CaAgO2 (space group C2/m) / MACE-MPA-0 (machine-learned potential) (remark: doubtful) / Debye temperature (elastic) 308.1 K
Ti2CuAl3 (space group R-3m), biaxially strained by +1.5% in the (11-20) plane / DFT-r2SCAN / lowest optical phonon frequency at Γ (imaginary shown as negative) 120.8 cm⁻¹
Be2Cd2ZnHgS6 (space group Cm) / DFT-r2SCAN / E_form -0.77 eV per atom
zirconium orthogermanate (space group I4_1/a) / PET-OMat-S+D3(BJ) (machine-learned potential) / volume per atom 10.6 Å3/atom [observed: volume = 10.41 Å³/atom (diffraction)]
CuBi2CrO6 (space group C2/m) / optB88-vdW / net spin moment 0.23 μ_B/atom
Hf4SSe7 (space group P3m1) / rVV10 / electron band mass 0.48 m0
Cu (space group Fm-3m), +1.5% biaxial strain in the (110) plane, other dimensions held / DFT-r2SCAN / λ_ep 0.136 / mean free path l_e of conduction electrons at room temperature 37.73 nm [observed: unstrained Cu (Fm-3m): electron–phonon coupling constant = 0.13 (tunnelling)]
ZrHfN2 (space group R-3m) / DFT-PBEsol / bulk resistivity × MFP, basal plane 6.995 10⁻¹⁶ Ω m² / (ρλ)_c 8.097 10⁻¹⁶ Ω m²
BaLaAu2Zn2 (space group P-3m1) / BLYP / calculated band gap E_g 0.00 eV
TaPt (space group P4/mmm) / DFT-HSE06 / bulk modulus K 269 GPa
AlBNAs (space group Pmm2), on the lattice of AlBNP / DFT-r2SCAN / ⟨d_NN⟩ 1.784 Å / average of the 2 shortest interatomic distances from the As site 2.058 Å
LaHgSi (space group P6_3/mmc) / DFT-PBEsol / E_form -0.61 eV per atom
MgCuP (space group P4/nmm) / PET-MAD-S 1.6 (machine-learned potential) / elastic modulus C44 62.46 GPa / Hill-averaged Poisson ratio 0.281 / v_L (polycrystal) 5.967 km/s / polycrystalline shear wave velocity 3.291 km/s / Debye temperature (elastic) 443.9 K
CuAl (space group Pmma) / PET-OMAD-S (machine-learned potential) / Debye temperature (elastic) 371.1 K
BaRh2Ge2 (space group I4/mmm) / WC / E_form -0.78 eV per atom
Co4GeSi (space group P4/mmm) / DFT-HSE06 (remark: doubtful) / E_form 0.17 eV per atom